DFT results

| Crystal | Symmetry | System | Functional | Remark | Calculated band gap [eV] | lab value |
|---|---|---|---|---|---|---|
| monoclinic CdZnNb2Se7 | No. 5 | - | PBE | - | 0.47 | - |
| orthorhombic GaAlNP | No. 25 | -1% (001) biaxial strain | rSCAN | - | 0.00 | - |
| Ge2BiGaSe5 | P3m1 | - | HSE03 | - | 0.42 | - |
| gamma-TiH | No. 131 | (001)-plane biaxial strain: +3%, cell clamped out of plane | LDA (VWN) | - | 0.00 | - |
| rhombohedral Bi2AlFeO6 | No. 146 | [0001] axis strained uniaxially by +1.5% | PBEsol | not the ground state | 0.80 | - |
| orthorhombic GaAlN2 | No. 31 | [100] axis strained uniaxially by -1.2% | PBE | - | 2.71 | - |
| tetragonal YTaO4 | No. 115 | at p = 2.5 GPa | GW (G0W0 from PBE) | - | 3.71 | YTaO4 (phase not stated) at ambient pressure: optical gap 5.0 eV (luminescence excitation spectrum) |
| corundum-type In2S3 | - | - | HSE06@PBE | - | 1.62 | In2S3 (β, I41/amd): band gap 2.1 eV (indirect) |
| hexagonal WS2 | No. 194 | -3% (0001) biaxial strain | HSE06 | - | 1.48 | unstrained WS2 (P63/mmc): band gap 1.4 eV (bulk, indirect) |
| rhombohedral GaAl6As7 | No. 160 | - | PBE+D3 | - | 1.19 | - |
| rhombohedral GeSi3 | No. 160 | - | GW (G0W0 from PBE) | - | 1.04 | - |
| MoSnS2Se2 | - | 2D form | HSE03 | - | 0.00 | - |
| rhombohedral K4ZnP2 | No. 166 | -0.5% (0001) biaxial strain | HSE06@PBE | - | 1.59 | - |
| rhombohedral Sb10Te3 | No. 166 | - | vdW-DF-C09 | - | 0.00 | - |
| hexagonal WMoS2Se2 | No. 187 | -1.2% (0001) biaxial strain | HSE06@PBE | - | 1.43 | WMoS2Se2 (alloy, P63/mmc): optical gap 1.74 eV (nanostructure, UV-Vis absorbance) |
| orthorhombic VMoGe2Si2 | No. 22 | - | PBEsol | - | 0.00 | - |
| tetragonal SrBaTi2O6 | No. 123 | - | GW (G0W0 from PBE) | - | 2.89 | Ba0.5Sr0.5TiO3 (alloy, Pm-3m): optical gap 3.05 eV (film, spin-coated at 5500 rpm on Si(100), annealed 850 C, reflectance Tauc plot) |
| monoclinic PtNi4CuAl6 | No. 6 | - | AM05 | - | 0.00 | - |
| hexagonal LiScO2 | No. 187 | - | LDA | - | 2.92 | - |
| Hf2TiS6 | - | sheet, -0.75% biaxial strain in its plane | PBEsol | - | 0.43 | - |
| monoclinic Ag2Al2SeS3 | No. 5 | +3% (001) biaxial strain | PBE+D3(BJ) | - | 1.59 | - |
| GeSi5N8 | Pm | - | HSE06@PBE | - | 5.63 | - |
| monoclinic HgZnS2 | No. 8 | [010] axis strained by +3%, remaining dimensions unchanged | HSE06@PBE | - | 1.44 | - |
| W2S3Se | P3m1 | - | GFN1-xTB (tight binding) | - | 1.01 | - |